Calculated properties

We ran r2SCAN+rVV10 on CdGaAlSe4 in I-4 and found that its volume is 25 Å3/atom.
We ran DFT (LDA) on SrCa2CuZn2Si3 in Cmcm and found that its volume is 20 Å3/atom.
We ran r2SCAN+rVV10 on Rb2PtSe2 in Immm and found that its volume is 29 Å3/atom.
When K1 Mn1 S2 in P$\bar{1}$, #2 is calculated with DFT (r2SCAN), the volume is 22 Å3/atom.
When In3 S1 Se4 in P1, #1 is calculated with r2SCAN+rVV10, the volume is 26 Å3/atom.
We ran DFT (r2SCAN) on Be1 N1 Na1 in I4$_{1}$/acd, #142 and found that its volume is 11 Å3/atom.
We ran r2SCAN+rVV10 on As2 Cd1 Th1 in P3m1, #156 and found that its volume is 28 Å3/atom.
When hexagonal titanium diboride is calculated with revTPSS, the volume is 8 Å3/atom. In experiments on it, the volume is 8.59 Å³/atom (diffraction).
We ran DFT (r2SCAN) on Cu1 N16 Sc7 Zr8 in P$\bar{3}$m1, #164 and found that its volume is 12 Å3/atom.
We ran DFT (r2SCAN) on Ga2 Hf1 Ir5 in P4/mmm, #123 and found that its volume is 15 Å3/atom.
We ran vdW-DF-cx on Pb3O2(OH)2 in I-4 and found that its volume is 20 Å3/atom.
We ran r2SCAN+U on Ni11 O32 V8 in P$\bar{1}$, #2 and found that its volume is 11 Å3/atom.
When Rh2 Te1 Zn1 in P4/nmm, #129 is calculated with DFT (r2SCAN), the volume is 20 Å3/atom.
When Au4 Si2 Sm1 in Cmmm, #65 is calculated with DFT (r2SCAN), the volume is 18 Å3/atom.
We ran DFT (r2SCAN) on beta-yttrium trialuminide and found that its volume is 19 Å3/atom.
When Cs1 O5 Ta1 Ti1 in Pnma, #62 is calculated with DFT (r2SCAN), the volume is 16 Å3/atom.